Simulation summary

NaUO2Br2 (Amm2, No. 38)
functional: r2SCAN+U
calculated density: 4.89 g/cm3
formation energy ΔEcp relative to the most competing phases: 43 meV per atom

Li2RhPb (R-3m, No. 166)
functional: DFT (r2SCAN)
calculated density: 8.14 g/cm3
formation energy ΔEcp relative to the most competing phases: -13 meV per atom
cohesive energy: 3.20 eV/atom
DOS(EF): 0.36 per eV per atom

Ni3US4 (Pm-3n)
functional: DFT (r2SCAN)
magnetic moment: 0.27 Bohr magnetons per atom

(H3O)GeF5 (P2_1, No. 4)
functional: DFT (r2SCAN)
mean atomic volume: 11.1 A^3/atom

LiTiCl3 (C222, No. 21)
functional: a study of an altermagnet's splitting in HSE06 (with r2SCAN+U+rVV10's k-mesh correction)
remark: from a coarse k-mesh
mean AM spin splitting at the HSE06 level: 0.008 eV

BeHF (P2_1/c, No. 14)
functional: hybrid DFT (HSE06)
calculated band gap: 6.94 eV

ErRhIrSi2 (P4/nmm, No. 129)
functional: DFT (PBE)
calculated density: 10.37 g/cm3
formation energy ΔEcp relative to the most competing phases: 34 meV per atom
DOS(EF): 0.50 per eV per atom

PtSnTe (P2_13, No. 198)
functional: DFT (PBE)
formation energy from the elements: -0.50 eV/atom

YCo3B2 (P6/mmm), no spin
functional: DFT (r2SCAN)
G: 134 GPa
tensile modulus: 335 GPa

potassium trichloride (Pm-3n, No. 223)
functional: DFT (r2SCAN)
magnetic moment: 0.00 Bohr magnetons per atom

Rh2TiAl (P6_3/mmc, No. 194)
functional: DFT (r2SCAN)
mean atomic volume: 15.2 A^3/atom

Na5FeS4 (I-42m)
functional: DFT (r2SCAN)
calculated density: 2.14 g/cm3
formation energy ΔEcp relative to the most competing phases: 179 meV per atom
cohesive energy: 3.17 eV/atom

K2AgNbS4 (I-4)
functional: r2SCAN+rVV10
formation energy from the elements: -1.11 eV/atom

CaP4 (P2_1/c, No. 14)
functional: DFT (r2SCAN)
calculated density: 2.35 g/cm3
formation energy ΔEcp relative to the most competing phases: 12 meV per atom
cohesive energy: 3.72 eV/atom

CdAuF7 (P-1, No. 2)
functional: DFT (r2SCAN)
mean atomic volume: 12.9 A^3/atom

NiMnV2O6 (P1, No. 1)
functional: r2SCAN+U
mean atomic volume: 10.2 A^3/atom

Sr4FeO5 (P21/m)
functional: r2SCAN+U
formation energy from the elements: -2.72 eV/atom

Bi8B27O36F9 (P1), no spin
functional: r2SCAN+rVV10
mean atomic volume: 13.3 A^3/atom

Na2AgSb (F-43m)
functional: DFT (r2SCAN)
formation energy from the elements: -0.39 eV/atom

GdHfTa3C5 (Cm, No. 8)
functional: DFT (r2SCAN)
magnetic moment: 0.00 Bohr magnetons per atom

K3Co4F13 (I4/mmm, No. 139)
functional: DFT (r2SCAN)
formation energy from the elements: -2.48 eV/atom

Ti2CN (I4_1/amd, No. 141)
functional: DFT (r2SCAN)
calculated density: 5.16 g/cm3
formation energy ΔEcp relative to the most competing phases: -7 meV per atom
cohesive energy: 6.95 eV/atom
DOS(EF): 0.31 per eV per atom

VNi6Al (P4/mmm, No. 123)
functional: DFT (r2SCAN)
mean atomic volume: 10.9 A^3/atom

CeCuNSe (P4/nmm, No. 129)
functional: r2SCAN+rVV10
calculated density: 7.32 g/cm3
formation energy ΔEcp relative to the most competing phases: -7 meV per atom
cohesive energy: 5.30 eV/atom

UAg2Ge2 (I4/mmm, No. 139)
functional: DFT (PBE)
calculated density: 9.94 g/cm3
formation energy ΔEcp relative to the most competing phases: 147 meV per atom
cohesive energy: 3.79 eV/atom
DOS(EF): 0.60 per eV per atom

Cr4BeB3 (Imm2, No. 44), no spin
functional: DFT (PBE)
formation energy from the elements: -0.41 eV/atom

AlSiTe3 (P-31m, No. 162)
functional: DFT (r2SCAN)
calculated density: 4.75 g/cm3
cohesive energy: 3.35 eV/atom

MgFeO2 (I4_1/a, No. 88), transition: Curie
functional: r2SCAN+U fit to orders
MFA Curie temperature from a fit to different magnetic orderings: 99 K
Weiss temperature θ from a fit to spin-configuration energies: 99 K
magnon bandwidth W from a fit to the energies of magnetic configurations: 35 meV

zirconium(I) chloride (R-3m, No. 166)
functional: rev-vdW-DF2
mean atomic volume: 22.5 A^3/atom
measured: volume = 22.37 Å³/atom (diffraction)

monoclinic Ni4B3
functional: DFT (PBE)
calculated density: 7.41 g/cm3
formation energy ΔEcp relative to the most competing phases: -16 meV per atom
cohesive energy: 5.68 eV/atom
DOS(EF): 0.43 per eV per atom
measured: density = 7.43 g/cm³ (monoclinic, theoretical density)

Mn3InC (Pm-3m, No. 221)
functional: DFT (r2SCAN)
remark: the magnetic order is undecided
highest magnetic moment on any atom: 3.19 μB
magnetic polarization J: 0.00 T
magnitude of the spin polarisation P at the Fermi energy: 0.0 %
lowest energy among non-FM spin configurations, referenced to FM: -1 meV per magnetic atom

Rb3PdF5 (P4/mbm, No. 127)
functional: r2SCAN+rVV10
G: 11 GPa
tensile modulus: 30 GPa